[DFT (PBE)] Ge2SiN4 in Imma: calculated band gap = 2.43 eV
[r2SCAN meta-GGA] CdZnS2 in R3m: calculated band gap = 1.82 eV
[PBEsol+SOC] Ir2ZnB2 in I4/mmm, (001)-plane biaxial strain: -3.6%: calculated band gap = 0.00 eV
[DFT (PBE)] CoNi4Si10 in Immm: calculated band gap = 0.00 eV
[r²SCAN+rVV10] KLaTi2O6 in P4/mmm, at the lattice parameters of KLaHf2O6: calculated band gap = 1.89 eV
[HSE06 hybrid DFT] NaLiLa2Hf4O12 in P1, at the lattice parameters of NaLiLa2Ti4O12: calculated band gap = 5.18 eV
[DFT (PBEsol)] In2PAs in P-4m2, under uniaxial strain of -1% in the [001] direction (remark: doubtful: the gap is so narrow that the bands may be crossed or inverted): calculated band gap = 0.04 eV
[AM05] NaLuTi2O6 in Amm2: calculated band gap = 2.53 eV
[DFT (PBEsol)] BaPbZr2O6 in P4/mmm, at 9 GPa: calculated band gap = 3.48 eV
[PW91] ScZnAlO4 in R3m, (0001)-plane biaxial strain: -3.6%: calculated band gap = 3.43 eV
[r²SCAN+D3(BJ)] Sc4C2TeSe in R3m: calculated band gap = 0.70 eV
[HSE06 hybrid DFT] tetragonal perovskite PbTiO3: calculated band gap = 3.23 eV
[HSE06 hybrid DFT] CuSbI4 in P2/m: calculated band gap = 0.81 eV
[r²SCAN+D3(BJ)] VReS2Te2 in P-6m2: calculated band gap = 0.00 eV
[PBE0@PBE] Pb2SeTe in R-3m, at 0.5 GPa: calculated band gap = 1.29 eV [experimental value: PbSe0.5Te0.5 (alloy, Fm-3m) at ambient pressure: band gap = 0.3 eV (300 K, optical gap)]
[DFT (PBEsol)] Pd3Sn2Bi2 in Cm, at 9 GPa: calculated band gap = 0.00 eV
[HSE06 hybrid DFT] CuAu-type CuInSe2, (001) plane strained biaxially by +2%, remaining dimensions unchanged (remark: doubtful: the pseudopotential, basis or grid may have caused an error): calculated band gap = 0.00 eV [experimental value: unstrained CuInSe2 (chalcopyrite, I-42d): band gap = 1.0 eV (direct)]
[vdW-DF-cx] hexagonal CrSi2, at 1.5 GPa: calculated band gap = 0.35 eV [experimental value: CrSi2 (C40, P6222) at ambient pressure: band gap = 0.35 eV (thermal gap, resistivity and Hall effect)]
[GW (G0W0 from PBE)] β-GaS: calculated band gap = 2.34 eV [experimental value: band gap = 2.5 eV]
[PBE0] 2H-CuInO2 in P63/mmc: calculated band gap = 1.99 eV
[r2SCAN meta-GGA] MgTe in P6_3mc, at 4.5 GPa: calculated band gap = 3.34 eV [experimental value: MgTe (phase not stated) at ambient pressure: band gap = 3.49 eV]
[DFT (PBEsol)] K2NiF4-type Ba2PbO4: calculated band gap = 1.20 eV [experimental value: band gap = 1.7 eV (tetragonal, powder)]
[rev-vdW-DF2] GeBiSb3Te7 in P3m1: calculated band gap = 0.17 eV
[DFT (PBEsol)] willemite-II Si3N4, under uniaxial strain of +1% in the [111] direction: calculated band gap = 3.91 eV [experimental value: unstrained Si3N4 (amorphous): band gap = 5.0 eV (stoichiometric)]